Crystal & Space group & Case & Theory & Remark & Result & lab value \\
\hline
Ta3HfC4 & P4/mmm & - & GGA-PBEsol & - & lowest Γ-point phonon frequency excluding acoustic modes (imaginary reported as negative) 114.8 cm^-1; phonon-limited basal-plane resistivity at room temperature 20.98 μΩ·cm; c-axis electron-phonon resistivity at room temperature 17.08 μΩ·cm; electron-phonon interaction constant lambda 0.726; 300 K electron mean free path 4.822 nm & - \\
Al2YInN4 & I-4 & - & mBJ & doubtful & hole effective mass (harmonic mean over directions) 1.661 mₑ & - \\
cubic BAs & - & external pressure of 12 GPa & PBE0@PBE & - & calculated E_gap 2.4 eV & BAs (zincblende, F-43m) at ambient pressure: band gap 1.83 eV (single crystal, UV-Vis transmission) \\
wurtzite BN & - & - & GGA-PBEsol & - & hole effective mass (harmonic mean over directions) 0.693 mₑ; Hill shear modulus 389.7 GPa; E_Hill 875.6 GPa; c11 952.4 GPa; c12 140.7 GPa; c13 62.21 GPa & BN (cubic, F-43m): shear modulus 409 GPa; BN (α, P63/mmc): Young's modulus 33.73 GPa (ceramic, 298 K, hot-pressed, perpendicular to pressing direction) \\
TiSi3C4 & P-4m2 & (001) biaxial strain, ε = -2% & GGA-PBEsol & - & hole effective mass (harmonic mean over directions) 0.626 mₑ; Hill shear modulus 78.90 GPa; E_Hill 212.0 GPa; c11 473.2 GPa; c12 47.15 GPa & - \\
AlBN2 & P-4m2 & - & GGA-PBE & - & V/N 8 A^3/atom & - \\
TiSb2 & I4/mcm & +1.5% biaxial strain in the (001) plane & GGA-PBEsol & - & V/N 21 A^3/atom & unstrained TiSb2 (I4/mcm): volume 21.42 Å³/atom (293 K, diffraction) \\
vacancy-ordered double perovskite SnCs2Cl6 & - & external pressure of 4.5 GPa & GLLB-SC & - & CBM effective mass 0.44 mₑ & - \\
ZnCa2N2 & I4/mmm & external pressure of 16 GPa & PET-OMAD-S (machine-learned potential) & - & lowest Γ-point phonon frequency excluding acoustic modes (imaginary reported as negative) 151.7 cm^-1; lattice thermal conductivity (κxx + κyy + κzz)/3 at room temperature 17.93 W m-1 K-1; phonon thermal conductivity perpendicular to the c-axis at room temperature 18.58 W m-1 K-1; lattice thermal conductivity κL along c at room temperature 16.65 W m-1 K-1; orientation-averaged phonon thermal conductivity at room temperature for isotopically pure material 19.06 W m-1 K-1 & - \\
AlCuTi & P3m1 & - & HSEsol & doubtful: the step to a band edge, which was taken from another method's bands, may not hold here & calculated E_gap 0.0 eV & - \\
Ag3KBr4 & Pm-3m & - & r²SCAN & - & hole effective mass (harmonic mean over directions) 0.657 mₑ & - \\
rock-salt CdS & - & - & MACE-MPA-0+D3(BJ) (machine-learned potential) & - & energy difference ΔE with respect to the wurtzite phase 49.35 meV per atom & - \\
B2PSb & R3m & under uniaxial strain of +1.5% in the [0001] direction & PBEsol on HSE06 bands+SOC & doubtful & directionally averaged hole mobility at room temperature 2273 cm2/V·s; hole mobility along the stress direction at room temperature 903.5 cm2/V·s; average μh normal to the stress axis at room temperature 2957 cm2/V·s & - \\
MoWC & I41md & - & r²SCAN & - & product of resistivity and electron mean free path in the ab plane 11.88 10⁻¹⁶ Ω m²; product of resistivity and electron mean free path along the c direction 12.03 10⁻¹⁶ Ω m²; Poisson's ratio (Hill) 0.251; polycrystalline P-wave velocity 6.556 km s⁻¹; transverse wave speed cT in a polycrystalline solid 3.780 km s⁻¹; Debye temperature from elastic wave velocities 541.4 K & - \\
cubic SrF2 & Fm-3m & at 5 GPa & GGA-PBEsol & doubtful & hole effective mass (harmonic mean over directions) 2.051 mₑ & - \\
wurtzite BP & P63mc & - & r²SCAN+rVV10 & - & V/N 12 A^3/atom & BP (F-43m): volume 11.68 Å³/atom (diffraction) \\
ordered Ge0.5Si0.5O2 & I-4 & - & r²SCAN & - & formation energy per atom -2.4 eV per atom & - \\
AlB2-type MgB2 & P6/mmm & +1.6% uniaxial strain along [0001], other dimensions held & LDA & - & electronic DOS in a window of about ±0.2 eV centered on the Fermi energy 0.236 states/eV per atom; average Fermi velocity 8.302 10⁵ m/s & - \\
W & Im-3m & -1% biaxial strain in the (001) plane & r²SCAN & - & product of resistivity and electron mean free path in the ab plane 8.734 10⁻¹⁶ Ω m²; product of resistivity and electron mean free path along the c direction 8.743 10⁻¹⁶ Ω m²; E(ε) − E(0) 5.474 meV per atom; average in-plane stress (tensile positive) -5.859 GPa & - \\
Ga2AgTi & P3m1 & - & r²SCAN & - & electronic DOS in a window of about ±0.2 eV centered on the Fermi energy 0.838 states/eV per atom; direction-averaged Drude plasma frequency 3.490 eV; in-plane Drude plasma frequency 3.883 eV; unscreened plasma frequency along c 2.525 eV; (ρλ)_avg over directions 13.37 10⁻¹⁶ Ω m²; product of resistivity and electron mean free path in the ab plane 11.32 10⁻¹⁶ Ω m² & - \\
cubic LaH2 & - & - & GGA-PBEsol & - & c44 47.45 GPa; direction-averaged Drude plasma frequency 3.932 eV; (ρλ)_avg over directions 16.83 10⁻¹⁶ Ω m²; Poisson's ratio (Hill) 0.289; polycrystalline P-wave velocity 4.542 km s⁻¹; transverse wave speed cT in a polycrystalline solid 2.476 km s⁻¹ & LaH2 (Fm-3m): plasma energy 3.88 eV (film, ellipsometry) \\
ordered Cd0.25Zn0.75Se & Cm & - & PET-OMAD-S (machine-learned potential) & without LO-TO splitting & top zone-centre optical mode 214 cm^-1 & - \\
NaCl-type ScSb & - & (110) biaxial strain, ε = -0.5% & GGA-PBEsol & - & electronic DOS in a window of about ±0.2 eV centered on the Fermi energy 0.183 states/eV per atom; average Fermi velocity 6.946 10⁵ m/s; direction-averaged Drude plasma frequency 3.038 eV; (ρλ)_avg over directions 37.59 10⁻¹⁶ Ω m²; E(ε) − E(0) 0.497 meV per atom; average in-plane stress (tensile positive) -0.667 GPa & - \\
YGaN2 & P-4m2 & - & PET-OMAD-S (machine-learned potential) & - & B0 136 GPa & - \\
L12 Ag3Au & Pm-3m & - & SCAN & doubtful: it includes the strain energy of another functional's geometry & formation energy per atom -0.1 eV per atom & - \\
MoTiN & P3m1 & - & r²SCAN & - & lowest Γ-point phonon frequency excluding acoustic modes (imaginary reported as negative) 182.4 cm^-1; phonon-limited basal-plane resistivity at room temperature 21.09 μΩ·cm; c-axis electron-phonon resistivity at room temperature 17.30 μΩ·cm; electron-phonon interaction constant lambda 0.458; 300 K electron mean free path 5.890 nm & - \\
HfSiC2 & P3m1 & -2.4% strain along [1-100], no Poisson relaxation & GGA-PBE & - & CBM effective mass 0.37 mₑ & - \\
rock-salt ScAs & Fm-3m & (001) biaxial strain, ε = +2% & GGA-PBEsol & - & product of resistivity and electron mean free path along the c direction 37.98 10⁻¹⁶ Ω m²; E(ε) − E(0) 10.85 meV per atom; average in-plane stress (tensile positive) 4.187 GPa & - \\
D022 NbPd3 & I4/mmm & +3.6% shear strain between [001] and [110] & GGA-PBEsol & doubtful: the differences between the cells may be largely numerical noise or rounding & direction-averaged Drude plasma frequency 4.429 eV; (ρλ)_avg over directions 13.39 10⁻¹⁶ Ω m² & - \\
hcp Mg & P63/mmc & (0001) biaxial strain, ε = +1% & GGA-PBE & - & electronic DOS in a window of about ±0.2 eV centered on the Fermi energy 0.428 states/eV per atom; direction-averaged Drude plasma frequency 7.843 eV; in-plane Drude plasma frequency 7.664 eV; unscreened plasma frequency along c 8.188 eV; (ρλ)_avg over directions 9.476 10⁻¹⁶ Ω m²; product of resistivity and electron mean free path in the ab plane 9.755 10⁻¹⁶ Ω m² & - \\
zinc-blende BeSe & F-43m & external pressure of 8 GPa & LDA & - & B0 114 GPa & BeSe (zincblende, F-43m) at ambient pressure: bulk modulus 92 GPa \\
InB2P2As & P3m1 & - & revPBE+D3(BJ) & - & V/N 16 A^3/atom & - \\